| Compound | Space group | System | Theory | Remark | Result | lab value |
|---|---|---|---|---|---|---|
| ordered Mg0.5Zn0.5O | P6_3mc | - | r2SCAN meta-GGA | - | volume 11.8 Å³ per atom | - |
| Ca2HfZrSbP3 | Pm | +0.5% biaxial strain parallel to (001) | HSE06 hybrid DFT | - | volume 22.8 Å³ per atom | - |
| MnAlF5 | Immm | +0.8% biaxial strain parallel to (100) | r2SCAN meta-GGA | - | largest spin moment on one atom 4.385 μB; energy relative to the unstrained cell 1.140 meV/atom; mean in-plane stress, positive in tension 1.852 GPa | unstrained MnAlF5 (phase not stated): ordered moment = 4.05 μB (for Mn, 1.2 K) |
| HfTiSe2Te2 | P3m1 | -2% biaxial strain parallel to (0001) | HSE06 hybrid DFT | - | density of states within about 0.2 eV of the Fermi level 0.220 states/eV per atom | - |
| SnCdS2 | P4/mmm | - | HSE06 hybrid DFT | - | density of states within about 0.2 eV of the Fermi level 0.116 states/eV per atom | - |
| Bi3SbSi2O10 | P1 | - | evGW0@r2SCAN | - | calculated band gap 4.05 eV | - |
| SbInTe3 | P21/m | - | DFT (PBEsol) | - | density 6.508 g/cm³; mean distance to the nearest neighbour 2.925 Å; lattice constant a 7.192 Å; lattice constant b 4.270 Å; lattice constant c 10.29 Å; β of the conventional cell 90.72 ° | - |
| Tl2HSeBr | P2_1/m | +2.4% biaxial strain parallel to (001) | r2SCAN meta-GGA | - | lattice constant a 6.754 Å; lattice constant b 4.950 Å; lattice constant c 9.233 Å; density 6.505 g/cm³; mean distance to the nearest neighbour 2.458 Å; shortest distance from Br to its first shell of neighbours 3.144 Å | - |
| Ga3Al2As3P2 | Cm | - | SG4 | - | volume 21.6 Å³ per atom | - |
| Ca3Mg2Cu2As4 | P-3m1 | - | r2SCAN meta-GGA | - | hole mass (harmonic mean over directions) 0.163 m_e | - |
| Si3P4 | Fd-3m | - | MACE-MPA-0 (machine-learned potential) | - | formation energy -0.02 eV per atom | - |
| rutile SnO2 | P42/mnm | +2% biaxial strain in the (100) plane | DFT (PBEsol) | - | energy relative to the unstrained cell 7.434 meV/atom; mean in-plane stress, positive in tension 4.991 GPa | - |
| TaW3 | P2/m | - | DFT (PBEsol) | - | density of states within about 0.2 eV of the Fermi level 0.342 states/eV per atom; mean Fermi velocity 7.877 10⁵ m/s; shear modulus (Hill average) 133.5 GPa; Young's modulus (Hill average) 348.0 GPa; Drude plasma energy (mean over directions) 6.701 eV; resistivity times mean free path, ρλ (mean over directions) 10.22 10⁻¹⁶ Ω m² | - |
| V3Si5Ge | C2 | - | r2SCAN-L | - | density of states within about 0.4 eV of the Fermi level 0.465 states/eV per atom; energy of mixing from VGe2 and VSi2 in the P6222 structure 18.73 meV/atom | - |
| Ba2SnS4 | Ama2 | - | HSE06 hybrid DFT | - | calculated band gap 3.55 eV | - |
| ordered CaSe0.25Te0.75 | Cmmm | +1.5% strain applied along the [010] axis | DFT-LDA | - | calculated smallest direct gap 1.413 eV | - |
| cubic cadmium difluoride | - | - | r2SCAN meta-GGA | - | volume 13.0 Å³ per atom | volume = 13.03 Å³/atom (diffraction) |
| ZrAuIn | Cmcm | - | r2SCAN meta-GGA | - | density of states within about 0.2 eV of the Fermi level 0.413 states/eV per atom; energy relative to the F-43m structure 125.8 meV/atom | - |
| VTe2 (vanadium(IV) telluride) | P-3m1 | +3.6% [1-100]/[0001] shear strain | r2SCAN+SOC | doubtful: the cells may be in different spin or electronic states, so their differences needn't come from the stated change | net magnetic moment 0.44 μB per atom | - |
| Zn6S3Se2Te | P-4m2 | - | DFT-LDA | - | calculated smallest direct gap 1.040 eV | - |
| Li2Mg2InGaO6 | C2 | - | r2SCAN meta-GGA | - | formation energy -2.34 eV per atom | - |
| NaCl-type thorium nitride | - | - | TPSS | - | volume 17.3 Å³ per atom | volume = 17.07 Å³/atom (diffraction) |
| wurtzite GaAs | P63mc | -1.5% biaxial strain in the (11-20) plane | DFT (PBEsol) | - | lowest optical phonon at the zone centre (negative if imaginary) 48.43 cm⁻¹ | - |
| GaBr2I | C2/m | - | B3LYP | - | calculated band gap 4.12 eV | - |
| Si3C | P-4m2 | - | HSE06 hybrid DFT | - | calculated band gap 0.00 eV | - |
| LaCu2SnGe | I4mm | - | DFT (PBEsol) | - | volume 19.3 Å³ per atom | - |
| HfTi2Pt4Bi4 | I-42m | with the lattice vectors of HfTi2Pt4Sb4 | DFT (PBEsol) | - | calculated band gap 0.49 eV | - |
| YPtAs | P6_3mc | - | HSE06 hybrid DFT | without LO-TO splitting | highest zone-center phonon frequency 217 cm⁻¹ | - |
| Ti2Rh2Co3Ni | Fmmm | uniaxially strained by +2.4% along [001], zero transverse strain | mBEEF | - | density of states within about 0.2 eV of the Fermi level 0.766 states/eV per atom | - |
| Ba2CaSrTaNbO9 | P3m1 | - | r2SCAN+D3(BJ) | - | highest zone-centre vibration of the computed cell 859.7 cm⁻¹ | - |
| NbCoCu4 | F-43m | - | DFT-LDA | - | formation energy 0.07 eV per atom | - |
| Y2ZnAl | Imm2 | - | r2SCAN meta-GGA | - | density of states within about 0.2 eV of the Fermi level 0.754 states/eV per atom; mean Fermi velocity 3.023 10⁵ m/s; Drude plasma energy (mean over directions) 3.145 eV; resistivity times mean free path, ρλ (mean over directions) 19.79 10⁻¹⁶ Ω m²; energy relative to the Fm-3m structure 77.73 meV/atom | - |